Simulation summary

N3Ta2Zr (P6_3/mmc), keeping the Ta2NbN3 lattice; HSE06 hybrid DFT; mean density of states in a window of roughly ±0.4 eV centred on EF: 0.263 states/eV per atom
Ag4Cl3Br (Pm-3m); r²SCAN+D3(BJ)-ATM; mean atomic volume: 21.7 Å^3/atom
Ga2MgTi (P4/mmm); r2SCAN meta-GGA (remark: without LO-TO splitting); highest phonon wavenumber at q = 0 (without LO–TO splitting): 328 cm^-1
SbSe4Te (P2/m); DFT-LDA; ΔHf: -0.08 eV atom⁻¹
CaGaIrLa (Amm2); MS1; mean density of states in a window of roughly ±0.2 eV centred on EF: 0.654 states/eV per atom; average Fermi velocity: 3.492 10⁵ m/s
Sc4TiO8 (C2/m), +1.5% biaxial strain in the (010) plane; HSE06 hybrid DFT; calculated band gap: 4.48 eV
PtTa2Ti (Ama2); HSE06 hybrid DFT; ΔHf: -0.63 eV atom⁻¹
Pb7S5SeTe (R3m); PBE0; calculated minimum vertical band gap: 1.400 eV
AgAuK2S2 (C2/m); r2SCAN meta-GGA; mean Ag-site bond distance (CN = 2): 2.389 Å
HfYZn2 (P4/mmm); DFT (PBEsol); ΔHf: -0.26 eV atom⁻¹
AuPdS4V2 (P-3m1); PET-MAD-S 1.6 (machine-learned potential); polycrystalline shear modulus in the Voigt-Reuss-Hill approximation: 50.14 GPa; VRH Young's modulus: 131.4 GPa; c11: 174.6 GPa; c12: 54.61 GPa; c13: 60.38 GPa; c33: 410.3 GPa
KTaO3 (Pm-3m), started as P4mm; r2SCAN meta-GGA; bulk modulus B: 210 GPa [experimental value: bulk modulus 235 GPa (cubic perovskite, adiabatic)]
MoNi3 (R-3m); DFT (PBEsol) (remark: without LO-TO splitting); highest phonon wavenumber at q = 0 (without LO–TO splitting): 282 cm^-1
Li2AuI (Fm-3m); SCAN+rVV10; calculated minimum vertical band gap: 0.463 eV
Si2GeSn (R3m), at 8 GPa; HSE06 hybrid DFT (remark: doubtful); calculated minimum vertical band gap: 0.815 eV
Mg5Y3 (I4/mmm); DFT (PBEsol); mean atomic volume: 25.4 Å^3/atom
Mo2P3 (P-6m2); HISS+SOC; calculated band gap: 0.00 eV
zircon O4ScV, at 6 GPa; DFT (PBEsol); static dielectric constant ε0: 15.5
Br3CdCl3RbSb (P1), uniaxial ε_[100] = +1.6%, ε⊥ = 0; AM05; calculated band gap: 3.15 eV
ordered In0.5Al0.5Sb (P3m1); r²SCAN+rVV10; calculated band gap: 0.89 eV
AlB3GaN5 (R3m); DFT (PBEsol); static dielectric constant ε0: 9.6
Ag2BO4Sc (I-4), under +1.2% shear between [100] and [001]; HSE06 hybrid DFT; calculated band gap: 2.36 eV
K3S3Sb (R3m); AM05; calculated minimum vertical band gap: 2.707 eV
Ce3AlN (Pm-3m); PBEsol+SOC; magnetic moment per atom: 0.31 μ_B/atom
Ba2Br5 (Ibam), -2.25% biaxial (001) strain at constant perpendicular cell length; HSE06 hybrid DFT; calculated band gap: 0.00 eV
rocksalt CZr, biaxial ε∥ = +3%, (110) plane; r2SCAN meta-GGA; mean density of states in a window of roughly ±0.2 eV centred on EF: 0.135 states/eV per atom; E_strained − E_unstrained: 35.67 meV/atom; direction-averaged in-plane stress σip (positive for tension): 13.84 GPa
alpha-cristobalite GeO2 (P4_12_12); PET-OMAD-S (machine-learned potential); mean atomic volume: 14.8 Å^3/atom [experimental value: GeO2 (P42/mnm): volume 9.22 Å³/atom (diffraction)]
Bi6S2Se2Te5 (C2/m); HSE06+D3(BJ); calculated band gap: 0.94 eV
GaN4Sc2Y (C2/m); PET-OMat-S (machine-learned potential); bulk modulus B: 174 GPa
ordered TiPtGe0.5Sn0.5 (R3m); DFT (PBEsol) (remark: doubtful); direction-averaged optical dielectric constant: 19.82; mean long-wavelength refractive index: 4.452
Cu5SbY (P4/mmm); SevenNet-0 (machine-learned potential); mean atomic volume: 17.3 Å^3/atom
AgBiBr6Na2 (R3); DFT (PBEsol); bulk modulus B: 24 GPa